PBEsol gives TiMoSi4 (F222, no. 22) (-2% axial strain in the [100] direction) a density of states within about 0.2 eV of the Fermi level of 0.348 states/eV per atom, an energy relative to the unstrained cell of 7.091 meV/atom and a uniaxial stress, positive in tension of -8.312 GPa.

r2SCAN predicts that VWC2 (Pmm2) (-1.5% biaxial strain in the (001) plane) has a volume of 9.7 Å³ per atom.

GW (G0W0@PBE) gives GaAlAs2 (P3m1, no. 156) a calculated band gap of 1.52 eV.

PBEsol predicts that a sheet of MnTiCl6 (-1.2% biaxial strain in its plane) has a magnetic moment of 0.62 μB per atom.

PBEsol gives B2 AuZn a bulk modulus of 143 GPa. Measurements on AuZn (Pm-3m) find a bulk modulus of 138.4 GPa (single crystal, from measured elastic constants).

PET-OMat-S (machine-learned potential) predicts that Co2PtPdSi4 (Pm) has a lowest optical phonon at the zone centre (negative if imaginary) of 95.84 cm⁻¹.

PBE gives CoNiGeSi (P21/m, no. 11) a lattice constant a of 5.296 Å, a lattice constant b of 3.249 Å, a lattice constant c of 5.916 Å, a density of 7.123 g/cm³, a mean distance to the nearest neighbour of 2.304 Å and a β of the conventional cell of 90.21 °.

PBE gives TaTi2PdSi4 (Pmmm) a calculated band gap of 0.00 eV.

PBE gives Ge3Si3N8 (R3, no. 146) (+0.75% axial strain in the [0001] direction) (remark: doubtful) a hole mass (harmonic mean over directions) of 1.335 m_e.

PBEsol predicts that MgCdZnS3 (P3m1, no. 156) has a hole mass (harmonic mean over directions) of 0.486 m_e.

PBEsol gives MgZnO2 (P3m1) a lowest optical phonon at the zone centre (negative if imaginary) of 130.8 cm⁻¹ and a mean electronic relative permittivity of 3.804.

HSE06@PBE predicts that LuGaO3 (Cm, no. 8) has a calculated band gap of 4.59 eV.

AM05 gives Li3Ni2SbO6 (C2/m, no. 12) a calculated band gap of 1.09 eV.

PET-OMat-S (machine-learned potential) predicts that Ag5NBr2 (R-3m) has a lowest optical phonon at the zone centre (negative if imaginary) of -88.86 cm⁻¹.

PBEsol gives TaW (Cmm2, no. 35) a density of states within about 0.2 eV of the Fermi level of 0.720 states/eV per atom.

PBEsol gives Y4Sc3InN8 (P2/m, no. 10) (-2% axial strain in the [001] direction) a lattice constant a of 5.752 Å, a lattice constant b of 3.338 Å, a lattice constant c of 10.77 Å, a density of 5.833 g/cm³, a mean distance to the nearest neighbour of 2.304 Å and a shortest distance from N to its first shell of neighbours of 2.266 Å.

PW91 predicts that TaGe2 (I4/mmm) (on the lattice of WGe2) has a density of states within about 0.2 eV of the Fermi level of 0.267 states/eV per atom and a mean Fermi velocity of 8.054 10⁵ m/s.

LDA predicts that B20 manganese silicide has a density of states within about 0.2 eV of the Fermi level of 0.915 states/eV per atom, a spin polarisation near the Fermi level of -12.90 % and a largest spin moment on one atom of 0.699 μB. In the lab, MnSi (P213) shows an ordered moment of 0.4 μB (cubic B20, for Mn, helimagnetic ordered state).

PET-OMat-S (machine-learned potential) gives RuNi2Cu (P-6m2, no. 187) an elastic constant C44 of 70.07 GPa, a Poisson's ratio (Hill average) of 0.320, a longitudinal speed of sound in a polycrystal of 5.528 km/s, a transverse speed of sound in a polycrystal of 2.843 km/s and an elastic Debye temperature of 414.6 K.

LDA predicts that SnPbSeTe (P4/mmm) (+1.5% uniaxial strain along [001]) has a volume of 29.5 Å³ per atom.

r2SCAN gives IrCu2Al6 (P2/m) a volume of 16.3 Å³ per atom.

PBEsol predicts that CsCl-type ThBi has a density of states within about 0.2 eV of the Fermi level of 1.044 states/eV per atom, a mean Fermi velocity of 3.930 10⁵ m/s, a shear modulus (Hill average) of 28.21 GPa, a Young's modulus (Hill average) of 75.96 GPa, an elastic constant C11 of 107.9 GPa and an elastic constant C12 of 69.70 GPa.

PET-MAD-S 1.6 (machine-learned potential) gives Pb3Hg2ZnTe6 (P3m1) a volume of 39.6 Å³ per atom.

RPBE predicts that trigermanium tetranitride (P31c, no. 159) has a hole mass (harmonic mean over directions) of 1.354 m_e.